PBE predicts that RuSrO₃ [#62] (+2.4% (100) biaxial strain) has a theoretical E_gap of 0.00 eV. As measured, unstrained RuSrO3 (Pnma) has a band gap of 0 eV (a metal, no gap).